Calculated properties

According to PBEsol, a V(Li)^0 center (site 2 of 2) in NbTaLi2O6 (space group R3) (40-atom supercell) has a mean outward NN displacement Δr around the defect of 0.104 Å and a maximum host-atom displacement of 0.129 Å.

At the r2SCAN level, the (101) surface of Ta2Si (space group I4/mcm) (3.9 Å film) shows a workfunction of 4.13 eV.

According to PET-OMat-S (machine-learned potential), Pb substituting for In (site 4 of 5) in In5N2P3 (space group Cm) (1 in 15) has a substitutional energy of 1.06 eV.

According to PBEsol, a (110) slab of Hf3CN2 (space group I4/mmm) (thickness t = 11.4 Å) has an electronic density of states near the Fermi level (within about 0.2 eV) of 0.248 states/eV per atom.

According to PBE+D3, wurtzite GaP (space group P63mc) has a calculated E_g^dir of 1.285 eV. In the lab, GaP (P63mc) shows a band gap of 2.19 eV (nanostructure, film, 10 K, photoluminescence excitation).

According to r2SCAN, a neutral Pb-on-Mg antisite in MgPbO2 (space group P4/nmm) (32-atom cell, from the pure elements) (remark: doubtful: it includes the strain energy of another functional's geometry) has an E_form of 4.42 eV.

At the PBE level, VHfN2 (space group P-6m2) (remark: doubtful: it includes the strain energy of another functional's geometry) shows an E_f of -1.28 eV per atom.

According to MACE-MPA-0 (machine-learned potential), a sheet of Sn2GeTeSe5 has an E_f of -0.23 eV per atom.

According to PBEsol, a (110) slab of monoclinic Nb6C5 (space group C2/m) (thickness t = 13.6 Å) has a workfunction of 2.81 eV.

According to HSE03, a (11-20) slab of ordered Mg0.5Zn0.5O (space group R3m) (thickness t = 8.1 Å) has an electron affinity χ of 3.18 eV.

At the r2SCAN level, a two-dimensional crystal of SnTaZrS6 shows an electronic density of states near the Fermi level (within about 0.4 eV) of 0.254 states/eV per atom.

According to PBEsol, the (001) surface of Ni2AuSn (space group Cmcm) (6.5 Å film) has an electronic density of states near the Fermi level (within about 0.2 eV) of 0.662 states/eV per atom.

At the PET-OMat-S (machine-learned potential) level, GeSi3C3Sn (space group P3m1) shows a compression modulus of 130 GPa.

According to SevenNet-0 (machine-learned potential), MoTiSi2 (space group P21/m) has an atomic volume of 14.4 A^3/atom.

According to MACE-MPA-0 (machine-learned potential), alpha-cristobalite SiO2 has an E_f of -2.98 eV per atom. When it is measured, the formation enthalpy is -907.6 kJ/mol (α-cristobalite, 298.15 K).

At the PBEsol level, a (110)-oriented film of ZnTi (approx. thickness 9 Å, Al instead of the outermost Zn) shows a mean nearest-neighbour distance of 2.697 Å, a separation of the outermost nuclei along the surface normal of 7.338 Å and a separation between a replacement atom and the closest atom in the rest of the thin film of 2.729 Å.

According to r2SCAN, a neutral Mn vacancy (site 1 of 3) in Mn5O8 (space group C2/m) (26-atom cell, Mn-rich) (remark: doubtful: it includes the strain energy of another functional's geometry) has an E_form of 4.22 eV.

At the PBE level, a (11-20) slab of PbGaIr2 (space group P-6m2) (thickness t = 5.9 Å) shows a γ_surf of 1.19 J m-2.

According to PBEsol, the (10-10) surface of eta-MgZn2 (space group P63/mmc) (4.5 Å film) has a γ_surf of 0.97 J m-2.

According to PBE, a V(Al)^0 center (site 1 of 2) in AlGa2As3 (space group P1) (24-atom supercell) has a calculated width of the largest electronic gap close to E_F of 0.285 eV and a calculated occupied-unoccupied gap of 0.000 eV.

At the PBE level, a (001) slab of Ag (space group Fm-3m) (thickness t = 6.1 Å) shows a workfunction of 4.26 eV. Experiment gives it a work function of 4.64 eV (fcc, single crystal, (001) face).

At the r2SCAN level, a V(O)^0 center (site 5 of 5) in MoRe3O12 (space group P4/mmm) (32-atom supercell, elemental reference states) (remark: doubtful) shows an E_form of 3.31 eV.

According to PBE, Zn4SnMgO6 (space group Cm) has an atomic volume of 13.3 A^3/atom.

At the LAK level, MoV2WO10 (space group P-4) shows a largest local spin magnetic moment μ_spin of 1.012 Bohr magnetons.

At the r2SCAN+rVV10 level, rhombohedral MoS2 shows a calculated E_g^dir of 1.901 eV.

According to r2SCAN, a V(Y)^0 center in AlYO3 (space group Imma) (40-atom supercell) has a total spin moment per cell of 3.001 Bohr magnetons and a largest local spin magnetic moment μ_spin of 0.608 Bohr magnetons.

According to vdW-DF-cx, a (100) slab of NiCoHfSi2 (space group I-4m2) (thickness t = 3.7 Å) has a workfunction of 4.30 eV.

According to PBE, a (11-20) slab of SnCdSb2 (space group R3m) (thickness t = 9.3 Å) has an electron affinity χ of 4.43 eV.

At the PBEsol level, a (110) slab of Heusler GaMnCo2 (space group Fm-3m) (thickness t = 4.0 Å) shows an electronic density of states near the Fermi level (within about 0.2 eV) of 1.232 states/eV per atom and a largest local spin magnetic moment μ_spin of 3.249 Bohr magnetons.

At the PBEsol level, a Cd(Al) center in Al2AgPd4Li (space group R-3m) (dopant: Cd, 12.5%) shows an electronic density of states near the Fermi level (within about 0.4 eV) of 0.350 states/eV per atom.

According to rev-vdW-DF2, P substituting for S (next to 1 Mo and 2 Ti) in TiMo2TaS8 (space group Pmm2) (1 in 32) has an electronic density of states near the Fermi level (within about 0.4 eV) of 0.415 states/eV per atom.

At the PBEsol level, BaNi2As2 (space group C2/m) (remark: doubtful: it includes the strain energy of another functional's geometry) shows an E_f of -0.67 eV per atom.